Simulation summary

compound, symmetry, system, theory, remark, result, experiment
Sr2Cu2CoO2Se2, I4/mmm, -, DFT (PBEsol), -, volume 16.0 Å³/atom, "volume 16.72 Å³/atom (298 K, diffraction)"
Sc2InAlN4, Cmmm, "Cd substituting for Sc, 1 in 8", hybrid DFT (HSE06), doubtful: it includes the strain energy of another functional's geometry, substitution energy 7.45 eV, -
Cu3Au-type TiPt3, -, -, HSE03, -, density of states within about 0.4 eV of the Fermi level 0.440 states/eV per atom, -
yttrium platinum nickel germanide Y2Pt3NiGe4, "C222, orthorhombic", "Gd dopant on an Y site, 1 out of 6", DFT (r2SCAN), -, density of states within about 0.4 eV of the Fermi level 0.509 states/eV per atom; spin polarisation near the Fermi level -1.60 %; net spin moment of the cell 7.365 μB; largest spin moment on one atom 7.130 μB, -
intermetallic ThNiAl, "P-62m, hexagonal", -, hybrid DFT (HSE06), -, computed band gap 0.00 eV, -
intermetallic La8AuZn2, "P-1, triclinic", "neutral Au-on-Zn antisite defect, 33-atom cell, chemical potentials of the pure elements", PET-MAD-S 1.6 (machine-learned potential), -, defect formation energy -1.12 eV, -
iron germanide Fe5Ge3, "Im-3m, cubic", -, DFT (PBEsol), -, computed band gap 0.00 eV, -
intermetallic LaYAgZn(110) slab, "F-43m, cubic", slab thickness = 15.5 Å, hybrid DFT (HSE06), -, computed band gap 0.00 eV, -
GdCrO4, -, "(110) film, about 10 Å thick", hybrid DFT (HSE06), -, net moment 1.33 μB/atom, -
ScTe4, P4/mcc, "(101) surface, 9.7 Å film", DFT (PBEsol), -, ionization energy 4.90 eV, -
ordered Cd0.5Zn0.5S, "P-4m2, tetragonal", -, hybrid DFT (HSE06), -, computed band gap 2.50 eV, -
Mn2CoCu3Ni2, Fmmm, -, DFT (PBEsol), -, volume 11.2 Å³/atom, -
intermetallic Ti3Sn, "Pm-3m, cubic", -, DFT (PBEsol), -, computed band gap 0.00 eV, -
Mg3 O8 Sc2 Si1, "Cm, monoclinic", "neutral Mg-on-Sc antisite defect (site 1 of 2), supercell size: 28 atoms", LAK, -, net spin moment of the cell 1 μB; largest spin moment on one atom 0.550 μB, -
hafnium cobalt phosphide Hf2Co12P7, "P-6, hexagonal", -, DFT (PBEsol), -, density of states within about 0.4 eV of the Fermi level 0.745 states/eV per atom; spin polarisation near the Fermi level -14.79 %; largest spin moment on one atom 0.625 μB, -
NbCoGe, F-43m, "neutral Ge vacancy, 48-atom cell, from the pure elements", r2SCAN+rVV10, -, defect formation energy 5.80 eV, -
intermetallic Y4Au3Al, "Pmm2, orthorhombic", -, DFT (r2SCAN), -, density of states within about 0.4 eV of the Fermi level 0.779 states/eV per atom, -
intermetallic MnPt14Pd, "P4/mmm, tetragonal", -, DFT (r2SCAN), -, density of states within about 0.4 eV of the Fermi level 1.252 states/eV per atom; spin polarisation near the Fermi level 2.45 %; largest spin moment on one atom 4.169 μB, -
BaAg2GeS4, I222, "(001) surface, 4.0 Å film", HSE12, -, ionization energy 6.46 eV, -
Hf2 S4 Te2 Zr1, "C2/m, monoclinic", "freestanding sheet, 1 layer thick", rev-vdW-DF2, doubtful: it includes the strain energy of another functional's geometry, energy of formation -1.35 eV/atom, -
ordered AlP0.5As0.5, "P3m1, trigonal", "neutral As monovacancy (site 4 of 4), 64-atom cell, chemical potentials of the pure elements", PET-OMat-S (machine-learned potential), -, defect formation energy 3.58 eV, -
Cl1 Cs2 I5 Nb1, "I4mm, tetragonal", -, r2SCAN+SOC, -, density of states within about 0.4 eV of the Fermi level 0.750 states/eV per atom, -
GeS2 (germanium disulphide), "I-42d, tetragonal", "In dopant on a Ge site, 1 out of 16", DFT (LDA), "doubtful: the moment doesn't fit the electron count, so bands are partly filled on this k-mesh", net spin moment of the cell 0.722 μB; largest spin moment on one atom 0.052 μB, -
lanthanum indium sulfide LaIn2S4, "Cmmm, orthorhombic", -, PET-OMAD-S (machine-learned potential), -, elastic Debye temperature 237.1 K, -